DFT results

DFT (PBEsol) gives η-AuSn<sub>4</sub> [Ccce, no. 68] (ε<sub>biax</sub> = -0.75% in the (001) plane) a volume of 25 Å³/atom. Experiment gives unstrained AuSn4 (Aea2) a volume of 24.84 Å³/atom (diffraction). WC predicts that TiC [P63/mmc] has a density of states within about 0.2 eV of the Fermi level of 0.134 states/eV per atom. DFT (PBE) gives the mercury telluride HgTe [F-43m, no. 216] (-1.6% uniaxial strain parallel to [110]) a lowest optical phonon at the zone centre (negative if imaginary) of 97.05 cm⁻¹. PET-OMat-S (machine-learned potential) predicts that SnGeSi<sub>6</sub> [P-42m, no. 111] has a volume of 22 Å³/atom. DFT (PBE) gives the lanthanum yttrium vanadium oxide LaYV<sub>2</sub>O<sub>6</sub> [P-3m1, no. 164] (opposite spins on successive (0001) layers) (remark: doubtful) a density of states within about 0.2 eV of the Fermi level of 0.401 states/eV per atom. HSEsol predicts that the silver indium aluminum oxide Ag<sub>2</sub>InAlO<sub>4</sub> [P-1, no. 2] (C2/m ordering) has a calculated band gap of 2.1 eV. DFT (LDA) predicts that a nanosheet of tantalum sulfide TaS<sub>2</sub> has a work function of 6.2 eV. WC predicts that RbAgGeF<sub>6</sub> [P3m1, no. 156] (remark: doubtful: it includes the strain energy of another functional's geometry) has an energy of formation of -2.2 eV/atom. SCAN gives the tungsten nitride W<sub>2</sub>N [I4<sub>1</sub>/amd, no. 141] (at the lattice parameters of Ti<sub>2</sub>N) a density of states within about 0.2 eV of the Fermi level of 0.638 states/eV per atom. WC predicts that bcc Pt has a density of states within about 0.2 eV of the Fermi level of 0.989 states/eV per atom and a mean Fermi velocity of 6.663 10⁵ m/s. r²SCAN+D3(BJ) predicts that the titanium platinum selenide TiPtSe<sub>4</sub> [P2/m, no. 10] (under 2 GPa) has a longest distance from Pt to its first shell of neighbours of 2.537 Å and a change in volume of -4.976 %. DFT (PBEsol) gives LiHS [Ama2, no. 40] a lattice constant a of 6.105 Å, a lattice constant b of 5.514 Å, a lattice constant c of 5.424 Å, a density of 1.456 g/cm³, a mean distance to the nearest neighbour of 1.728 Å and a shortest distance from S to its first shell of neighbours of 1.361 Å. Experimentally, it has a = 6.157, b = 5.618, c = 5.515 Å (diffraction, on the paper's own axes). Experimentally, LiHS (P42/mmc) has a density of 1.38 g/cm³. DFT (PBE) predicts that the yttrium iron silicide Y<sub>3</sub>Fe<sub>6</sub>Si<sub>2</sub> [Im-3m, no. 229] has a net moment of 0.9 μB/atom. PET-OMat-S (machine-learned potential) predicts that InAg3O2 [R-3m] (at 7.5 GPa) has a volume of 17 Å³/atom. revTPSS gives the indium antimonide InSb [P6<sub>3</sub>/mmc, no. 194] an energy of formation of 0.0 eV/atom. Experiment gives InSb (F-43m) a formation enthalpy of -30.5 kJ/mol (298.15 K). PET-OMat-S (machine-learned potential) gives TaNbAs2 [Imm2] (+0.5% biaxial strain in the (001) plane) a volume of 18 Å³/atom.